Computed values

Nb$_{2}$LiKO$_{6}$ (R3m) | SCAN | electron band mass: 1.90 m_e
PtNiGe2 (Pmc21), -3% uniaxial strain along [001] | PBE | V/N: 15.4 Å3/atom
ordered Zn$_{0.75}$Hg$_{0.25}$Se (Pm) | PBEsol | mean bond length between the Zn site and its 4 nearest neighbours: 2.453 Å
TaW3S8 (Cm), +1% biaxial strain in the (100) plane | PBE+D3(BJ) | distance from Ta to its farthest first-shell neighbor: 2.476 Å | ε$_{⊥}$ (normal to the (100) plane): -0.387 %
ordered Hg$_{0.5}$Zn$_{0.5}$S (P2) | PBEsol | shortest center-to-vertex distance in the S coordination polyhedron: 2.292 Å | distance from S to its farthest first-shell neighbor: 2.612 Å
RuHfSr$_{3}$O$_{7}$ (I4mm) | PBE (remark: doubtful) | magnetization M: 0.18 Bohr magnetons per atom
W$_{2}$CoMnO$_{8}$ (P2), ε_[001] = -1.5%, uniaxial | PBEsol | distance from O to its farthest first-shell neighbor: 2.130 Å | mean transverse normal strain: 0.479 %
Sn$_{2}$PbBaO$_{6}$ (Pmm2) | PBE+D3(BJ) | theoretical VBM–CBM gap: 0.66 eV
WCdSr$_{2}$O$_{6}$ (Imm2) | HSE06@PBE | theoretical VBM–CBM gap: 4.79 eV
Mo$_{2}$WZrN$_{4}$ (P-3m1) | PET-OMat-S (machine-learned potential) | E$_{f}$: -0.62 eV atom⁻¹
In$_{2}$NAs (Pmn2$_{1}$) | PBEsol | theoretical VBM–CBM gap: 0.00 eV
SbBiSe2Te, sheet | PBEsol | average nearest-neighbor distance: 2.920 Å | out-of-plane distance between the outermost atoms: 7.001 Å | cell length a: 4.138 Å | mean bond length between the Bi site and its 6 nearest neighbours: 2.955 Å
CuO2 (Fd-3m) | PBE+U | magnetization M: 0.33 Bohr magnetons per atom
VLi$_{2}$Te$_{2}$ (P-4m2) | PBEsol | electronic DOS in a window of about ±0.2 eV centered on the Fermi energy: 0.527 states/eV per atom | spin polarization around the Fermi energy: 99.98 % | largest local magnetic moment (spin contribution): 2.520 μ_B
zinc-blende InP (F-43m) | PBE | Voigt–Reuss–Hill shear modulus: 31.24 GPa | aggregate Young's modulus Y (VRH): 79.75 GPa | elastic modulus C$_{11}$: 86.78 GPa | elastic modulus C$_{12}$: 45.76 GPa | elastic modulus C$_{44}$: 41.42 GPa; vs measured: shear modulus = 33 GPa, Young's modulus = 92 GPa (zincblende, single crystal, 300 K, any direction within (111) plane, derived from measured elastic constants, ultrasound velocity), C11 = 102.2 GPa (single crystal, 298 K), C12 = 56.1 GPa, C44 = 46 GPa
LiBS$_{2}$ (P3m1), +2% uniaxial deformation along [0001], cell otherwise fixed | GW (G0W0 from PBE) | theoretical VBM–CBM gap: 1.92 eV
InBNP (P3m1) | r²SCAN+rVV10 | electronic DOS in a window of about ±0.2 eV centered on the Fermi energy: 0.186 states/eV per atom | average Fermi velocity: 9.991 10⁵ m/s
Zn$_{3}$MgSSe$_{3}$ (Pm), ε$_{biax}$ = -2% in the (001) plane | r2SCAN | electron band mass: 0.16 m_e
α-Sn | GFN1-xTB (tight binding) | V/N: 34.4 Å3/atom; vs measured: volume = 34.19 Å³/atom (diffraction)
Sr4Ni3F14 (P-62m) | PBE+U | E$_{f}$: -3.39 eV atom⁻¹
Cs2NaLaCl6 (P4/mmm), at 6 GPa | PBEsol | V/N: 27.3 Å3/atom
TiO$_{2}$ (P4$_{2}$/nmc) | r²SCAN+SOC | V/N: 9.8 Å3/atom; vs measured: TiO2 (P42/mnm): volume = 10.40 Å³/atom (diffraction)
Al$_{2}$BiLaO$_{6}$ (R32) | MACE-MPA-0 (machine-learned potential) (remark: without LO-TO splitting) | highest-frequency Γ mode without LO–TO splitting: 706 cm^-1
AlAg (Pmmn), ε$_{biax}$ = -1.2% in the (010) plane | PBEsol | theoretical VBM–CBM gap: 0.00 eV
MoW3S2Se6, sheet | HSE06@PBE | theoretical lowest direct bandgap: 2.046 eV
SnOsSe (Pmn2$_{1}$) | PBEsol | incompressibility: 141 GPa
AuAgF$_{4}$ (I4/mcm), ε$_{biax}$ = -1% in the (001) plane | r2SCAN | V/N: 14.5 Å3/atom; vs measured: unstrained AuAgF4 (I4/mcm): volume = 15.12 Å³/atom (diffraction)
CuAu-ordered In$_{0.5}$Ga$_{0.5}$P, ε$_{biax}$ = -2% in the (001) plane | PBE (remark: doubtful) | ε$_{s}$: 14.1
NbTaAg$_{2}$O$_{6}$ (Fm-3m) | PBEsol (remark: doubtful) | electron band mass: 0.33 m_e
Li2GaBC2 (P-6m2) | SevenNet-0 (machine-learned potential) | elastic modulus C$_{11}$: 210.3 GPa | elastic modulus C$_{12}$: 246.4 GPa | elastic modulus C$_{13}$: 16.35 GPa | elastic modulus C$_{33}$: 130.9 GPa | elastic modulus C$_{44}$: 35.84 GPa
Ge$_{2}$Ga$_{2}$Te$_{5}$ (P-3m1) | LDA (remark: doubtful: it includes the strain energy of another functional's geometry) | E$_{f}$: -0.08 eV atom⁻¹
beta-quartz GeO$_{2}$ (P6$_{2}$22) | PBE | V/N: 16.9 Å3/atom; vs measured: GeO2 (P42/mnm): volume = 9.21 Å³/atom (diffraction)